Simulation summary

crystal & symmetry & system & functional & result & experiment \\
\hline
L10 TiGa & - & (001) plane strained biaxially by +0.8% & PBEsol & softest optical mode frequency at q = 0 (negative if unstable) 199.7 cm^-1 & - \\
Fe$_{2}$Co$_{4}$PbSi & R$\bar{3}$m, No. 166 & (0001) plane strained biaxially by -0.5% & PBE & length of lattice vector a 4.020 angstrom; lattice constant c 21.72 angstrom; density 9.550 g cm⁻³; mean nearest-neighbour (NN) spacing 2.385 angstrom; distance from silicon to the closest atom in its first coordination shell 2.263 angstrom; longest Si bond length in the first coordination shell 2.433 angstrom & - \\
PbSnO$_{2}$ & P4/nmm, No. 129 & (001) plane strained biaxially by +0.8% & PET-OMAD-S+D3(BJ) (machine-learned potential) & atomic volume 17.5 Å3/atom & - \\
SrCr$_{2}$As$_{2}$ & I4/mmm, No. 139 & [001] axis strained uniaxially by +3.6% & PBE & calculated electronic band gap 0.00 eV & unstrained SrCr2As2 (I4/mmm): band gap 0 eV (metallic, no gap) \\
Ta3RuC2 & P63/mmc & - & MACE-MPA-0 (machine-learned potential) & softest optical mode frequency at q = 0 (negative if unstable) 40.30 cm^-1 & - \\
ordered Sn$_{0.1}$Si$_{0.4}$Ge$_{0.5}$ & I$\bar{4}$, No. 82 & [001] axis strained uniaxially by -1% & PBEsol & calculated electronic band gap 0.38 eV & - \\
BaSnHf2O6 & Pmm2 & - & PBE0@PBE & calculated electronic band gap 4.91 eV & - \\
Rh (rhodium metal) & - & - & LAK & elastic stiffness constant C$_{44}$ 161.3 GPa; Poisson's ratio ν$_{H}$ in the Hill approximation 0.251; polycrystalline P-wave velocity 5.847 km s⁻¹; transverse sound velocity v$_{t}$ of the polycrystalline aggregate 3.373 km s⁻¹; Debye temperature Θ$_{D}$ from the average sound velocity 456.9 K & C44 184 GPa (single crystal), Poisson's ratio 0.26 (fcc, 293 K), longitudinal speed of sound 6.19 km/s (fcc, 293 K), transverse speed of sound 3470 m/s, Debye temperature 480 K (fcc) \\